- Pb$_{3}$Sn$_{3}$WO$_{12}$ (R3, No. 146): DFT-PBEsol (remark: doubtful) CBM effective mass 1.74 mₑ
- Nb$_{4}$AsP$_{3}$ (C2, No. 5): vdW-DF-cx (remark: doubtful: it includes the strain energy of another functional's geometry) formation enthalpy -1.0 eV atom⁻¹
- Mo3SnS4Se4 (Pmm2), -2.25% biaxial strain in the (010) plane, other dimensions held: PBE+D3(BJ) density of electronic states g(E) within roughly 0.4 eV on either side of the Fermi level 0.246 states/eV per atom, half-trace of the in-plane stress tensor (compression negative) -4.124 GPa
- NbMo2CrN4 (P2/m), +3% biaxial strain in the (100) plane, other dimensions held: AM05 (remark: doubtful) density of electronic states g(E) within roughly 0.2 eV on either side of the Fermi level 0.579 states/eV per atom
- BaPbHf$_{2}$O$_{6}$ (Pmm2, No. 25): HSE06@PBE computed direct band gap 4.997 eV
- altaite (lead telluride): GW (G0W0@LDA) computed band gap 0.9 eV [expt.: band gap = 0.19 eV (rock salt, 4 K, earlier experiment)]
- Mo$_{4}$S$_{5}$SeTe$_{2}$ (Cm, No. 8): rev-vdW-DF2 CBM effective mass 0.69 mₑ
- GaIn$_{3}$O$_{6}$ (Pm, No. 6), ε_[100] = +2%, uniaxial: PET-OMat-S (machine-learned potential) E$_{strained}$ − E$_{unstrained}$ 2.427 meV/atom, uniaxial stress σ (positive in tension) 2.997 GPa
- InAlO$_{3}$ (C2/m, No. 12), at a pressure of 2 GPa: DFT-PBE (remark: doubtful) m$_{h}$* (harmonic average over directions) 4.956 mₑ
- InSc$_{3}$O$_{6}$ (Pm, No. 6), at a pressure of 4 GPa: GLLB-SC computed band gap 5.4 eV
- In2Ga2S2TeSe (P3): hybrid DFT (HSE06) computed band gap 0.7 eV
- TlF (Pm-3m): DFT (r2SCAN) computed band gap 1.7 eV
- Mo$_{2}$S$_{3}$Se (Cm, No. 8): HSE06@PBE computed band gap 1.2 eV [expt.: Mo2S3Se (alloy, P63/mmc): optical gap = 1.79 eV (1 layer, photoluminescence)]
- LiSb$_{3}$Se$_{8}$ (P2$_{1}$/c, No. 14), at a pressure of 3 GPa: DFT-PBEsol volumetric mass density 5.959 g cm⁻³, average nearest-neighbor distance 2.525 Å, average Se-site bond length (3 nearest neighbors) 2.716 Å
- PtNi$_{3}$GeSi$_{3}$ (Pm, No. 6): PET-OMat-S (machine-learned potential) bulk modulus 157 GPa
- orthorhombic Hf2WNbO8 (Immm), fixed NbWTi2O8 cell: DFT (r2SCAN) density of electronic states g(E) within roughly 0.4 eV on either side of the Fermi level 0.408 states/eV per atom
- Ti$_{2}$W (Cmmm, No. 65): DFT-PBE (remark: doubtful: it includes the strain energy of another functional's geometry) formation enthalpy 0.1 eV atom⁻¹
- Sb$_{2}$STe$_{2}$, isolated sheet: PBE+D2 (remark: doubtful) VBM depth below vacuum 5.7 eV
- Sc4InB2N7 (Cm): DFT-PBE CBM effective mass 0.66 mₑ
- CdSnAs2 (P-4m2): DFT-PBEsol bulk modulus 55 GPa
- TaNb$_{2}$C$_{3}$ (Immm, No. 71): DFT (LDA) unit-cell parameter a 3.127 Å, cell length b 4.422 Å, lattice parameter c 9.385 Å, volumetric mass density 10.31 g cm⁻³, average nearest-neighbor distance 2.204 Å, minimum distance from Ta to its nearest neighbors 2.197 Å
- PtCoGe (F$\bar{4}$3m, No. 216): DFT-PBEsol computed band gap 0.0 eV
- TiTaNbMo$_{3}$ (Cmm2, No. 35): DFT (r2SCAN) longest Ta–X distance (X = first-shell neighbor) 2.815 Å
- LaYS3 (P3m1): DFT (LDA) single-crystal elastic constant C13 61.20 GPa, single-crystal elastic constant C33 71.12 GPa, single-crystal elastic constant C44 46.77 GPa, ν$_{VRH}$ 0.372, polycrystalline longitudinal sound velocity 4.671 km/s, polycrystalline shear wave velocity 2.112 km/s